## Sc3AuIn2Al3 in P-62m
HSE12 results
theoretical band gap: 0.00 eV

## zinc-blende SiGe in F-43m, +2.25% uniaxial strain along [110]
DD-r²SCANH results
theoretical band gap: 0.88 eV
expt.: Si0.5Ge0.5 (alloy, amorphous): optical gap = 1.45 eV (film, hydrogenated a-Si,Ge:H, about 50 at.% Ge, glow discharge, Tauc plot)

## TiAg in P4/mmm
r2SCAN results
theoretical band gap: 0.00 eV

## ScZr3 in P-6m2
HSE06 results
theoretical band gap: 0.00 eV

## In2Al4P3Bi3 in P3m1, at the lattice parameters of In2Al4P3Sb3
HISS+SOC results
remark: doubtful: so small a gap may close between the k-points
theoretical band gap: 0.03 eV

## CaSnS2 in P21/m, at the lattice parameters of SrSnS2
LDA results
theoretical band gap: 0.70 eV

## HfTiZn2 in P4mm
HSE06 results
theoretical band gap: 0.00 eV

## NaZnAsO4 in I-4, +1% uniaxial strain parallel to [100]
HSEsol results
theoretical band gap: 4.88 eV

## Lu2BiAsO8 in C2
HSE06 results
theoretical band gap: 3.11 eV

## YZr2N3 in I4/mmm, +1% biaxial strain in the (001) plane, other dimensions held
HSE06 results
theoretical band gap: 0.00 eV

## tungstenite (WS2) in P63/mmc, -4.5% uniaxial strain parallel to [1-100]
HSE06+D3(BJ) results
theoretical band gap: 1.63 eV
expt.: unstrained WS2 (P63/mmc): band gap = 1.35 eV (indirect)

## FrBe2BO3F2 in R32, +1% isotropic strain within the (0001) plane
DD-r²SCANH results
theoretical band gap: 10.00 eV

## monoclinic ZrMo2O8 in C2/c, +2% uniaxial strain parallel to [100]
r2SCAN results
theoretical band gap: 3.32 eV

## InGa3P3As in P3m1
r²SCAN+D3(BJ) results
theoretical band gap: 1.06 eV

## Ba3SeTe2 in P-3m1
MS2 results
theoretical band gap: 1.85 eV

## CsTiO6Cl in P312, +2.4% isotropic strain within the (0001) plane
HSE06 results
theoretical band gap: 2.63 eV

## ScAl4N5 in I-4m2
DD-PBE0 results
theoretical band gap: 4.22 eV
expt.: Al0.8Sc0.2N (alloy, P63mc): band gap = 5.0 eV (film, absorption edge from spectroscopic ellipsometry)

## orthorhombic-I ZrO2 in Pbca
HSE06 results
theoretical band gap: 5.41 eV
expt.: ZrO2 (P21/c): band gap = 5.5 eV

## Cu2ZnSnS4 in I-4, +1.2% biaxial strain in the (001) plane
LDA results
remark: doubtful: the gap is so narrow that the bands may be crossed or inverted
theoretical band gap: 0.11 eV

## Cs3BO3 in P63/m
DD-r²SCANH results
theoretical band gap: 4.08 eV

## Ga2Al4P3As3 in Pmm2
HSE06 results
theoretical band gap: 2.04 eV

## La3CAs in Pm-3m, at the lattice parameters of La3CSb
HSE06 results
theoretical band gap: 0.00 eV

## BaSrAg in I4mm
HISS results
theoretical band gap: 0.00 eV

## Sr4Se2BrCl3 in Cm
optB88-vdW results
theoretical band gap: 3.45 eV